According to DFT-PBEsol, Al8PAs5Sb2 (R3m) has a lowest Γ-point phonon frequency excluding acoustic modes (imaginary reported as negative) of 32.19 cm⁻¹.
According to DFT-PBEsol, red ZnP2 (+3% equibiaxial strain in (001)) (remark: doubtful) has an ε(0) of 11.4. When unstrained ZnP2 (P21/c) is measured, the static permittivity is 10.1 (along b).
At the HSE06+BSE level, cubic SrF2 (Fm-3m) shows a ground-state direct-exciton binding energy of 1.395 eV, an energy of the lowest optically active exciton of 7.711 eV and a refractive index at 589 nm including excitonic effects of 1.496. Measurements on it find a refractive index of 1.459 (at 300 nm).
At the rev-vdW-DF2 level, Ta5Si (P2/m) shows a N(E) within ~0.4 eV of EF of 0.806 states/eV per atom.